First-principles data

Q: What does r2SCAN+rVV10 give for MnK2Br4 (#139) (remark: not the ground state)?
A: The V/N is 32 Å^3/atom.

Q: What does PET-OMat-S (machine-learned potential) give for MoNbC2 (#174)?
A: The B_0 is 309 GPa.

Q: What does r2SCAN+D3(BJ) give for C26H26S2 (#2) (at p = 3 GPa) (remark: doubtful: two programs disagree under rVV10)?
A: The directional harmonic mean hole mass ⟨1/m_h*⟩⁻¹ is 1.233 m₀.

Task: estimate the DSH result for SnSeO5 (C2/c).
Answer: calculated VBM–CBM gap 5.4 eV

Task: estimate the DFT-r2SCAN result for SnZnCdO4 (#51) (-2% [001] uniaxial strain) (remark: doubtful).
Answer: directional harmonic mean hole mass ⟨1/m_h*⟩⁻¹ 3.212 m₀

Task: estimate the DFT-r2SCAN result for Ta2Mg2O7 (#12) (ε = -1.5% along [100], all other strain components zero).
Answer: ⟨d_NN⟩ 1.890 Å, shortest Mg–neighbor distance in the first coordination shell 1.995 Å and longest center-to-vertex distance in the Mg coordination polyhedron 2.246 Å

Task: estimate the DFT-r2SCAN result for CuCoBa2N2 (#47) (remark: doubtful: it includes the strain energy of another functional's geometry).
Answer: formation enthalpy -0.4 eV per atom

Task: estimate the WC result for defect zinc blende Si3P4.
Answer: formation enthalpy -0.1 eV per atom

Task: estimate the DFT-PBEsol result for CrRbSe2 (#166) (collinear uudd ordering).
Answer: ⟨d_NN⟩ 2.747 Å

Q: What does DFT-r2SCAN give for LaRhPdSbAs (P4/nmm) (-3% biaxial strain in the (001) plane) (remark: doubtful)?
A: The average DOS within approximately ±0.2 eV of the Fermi level is 0.397 states/eV per atom and the strain energy is 21.80 meV per atom.

Q: What does HSE06+D3(BJ) give for Sr2SeI2 (P-3m1)?
A: The calculated E_g (direct) is 4.389 eV and the median of the energy distribution of optical transitions is 7.680 eV.

Task: estimate the DFT-HSE06 result for PbMgSe2 (#12).
Answer: calculated E_g (direct) 2.042 eV

Task: estimate the DFT-HSE06 result for PbSnPd6Zn4 (#12).
Answer: formation enthalpy -0.6 eV per atom

Task: estimate the DFT-r2SCAN result for ZnNi2RhSc4 (#166).
Answer: formation enthalpy -0.6 eV per atom

Task: estimate the PET-OMAD-S (machine-learned potential) result for ordered Sn0.5Ge0.5Se (#166).
Answer: V/N 24 Å^3/atom

Task: estimate the MACE-MPA-0 (machine-learned potential) result for SnZrSc6O2 (#8).
Answer: isotropic shear modulus μ (Hill approximation) 43.13 GPa, Young's modulus E in the Hill approximation 110.7 GPa, Hill-averaged Poisson ratio 0.283, longitudinal sound velocity v_l (polycrystalline) 5.593 km s⁻¹, polycrystalline transverse sound velocity 3.078 km s⁻¹ and Debye temperature Θ_D from the average sound velocity 385.0 K

Task: estimate the mTASK result for HfMg2O4 (#12).
Answer: calculated VBM–CBM gap 6.2 eV

Q: What does DFT-HSE06 give for NiBaF6 (#166) (remark: doubtful)?
A: The m_e* is 2.10 m₀.

Task: estimate the DFT-r2SCAN result for MoCa2SrN4 (#31) (at p = 4 GPa) (remark: doubtful).
Answer: m_e* 1.92 m₀

Q: What does DFT-PBEsol give for AlPtTi (#194)?
A: The formation enthalpy is -0.9 eV per atom.

Q: What does DFT-r2SCAN give for Pb3Sn3Se4Te2 (C2/m) (+6.75% shear strain between [010] and [001])?
A: The strain energy is 7.480 meV per atom and the shearing stress is 1.173 GPa.

Task: estimate the DFT-PBEsol result for LaIrGa2 (Cmcm).
Answer: V/N 20 Å^3/atom

Q: What does TASK give for Li2MgSnTe4 (I-4)?
A: The m_e* is 0.68 m₀.

Q: What does rev-vdW-DF2 give for In2AlGa3Se6 (P1) (P1 order)?
A: The calculated VBM–CBM gap is 0.9 eV.

Q: What does rev-vdW-DF2 give for ReVMo2S8 (#44)?
A: The V/N is 18 Å^3/atom.

Experimentally, unstrained Sn (I41/amd) has a volume of 27.06 Å³/atom (298 K, diffraction).
Task: estimate the r2SCAN+D3(BJ) result for Sn (#63) (ε_biax = +3% in the (001) plane).
Answer: V/N 39 Å^3/atom

Task: estimate the SCAN result for Bi2SiN2O2 (P-3m1).
Answer: m_e* 0.62 m₀

Q: What does DFT-HSE06 give for FeB-type HfSi (#62)?
A: The average DOS within approximately ±0.4 eV of the Fermi level is 0.205 states/eV per atom, the isotropic shear modulus μ (Hill approximation) is 106.0 GPa, the Young's modulus E in the Hill approximation is 260.4 GPa, the Hill-averaged Poisson ratio is 0.228, the longitudinal sound velocity v_l (polycrystalline) is 5.458 km s⁻¹ and the polycrystalline transverse sound velocity is 3.241 km s⁻¹.

Q: What does r2SCAN+rVV10 give for KAlO2 (Pbca) (-1.6% biaxial strain in the (001) plane)?
A: The strain energy is 2.453 meV per atom and the average in-plane stress (σ_xx + σ_yy)/2 (tensile > 0) is -1.775 GPa.

Q: What does PBEsol+D3(BJ) give for C2H4S2 (#33) ([010], [100] shear strain component = +1.5%) (remark: doubtful: the cell may not be fully relaxed)?
A: The m_e* is 2.44 m₀.

Task: estimate the rev-vdW-DF2 result for FeC6Ge2N6 (#147) (remark: doubtful: the cell's symmetry or starting geometry may have kept it from a lower structure).
Answer: V/N 16 Å^3/atom

Task: estimate the DFT-PBEsol result for Al4GaRhSc (#123).
Answer: formation enthalpy -0.6 eV per atom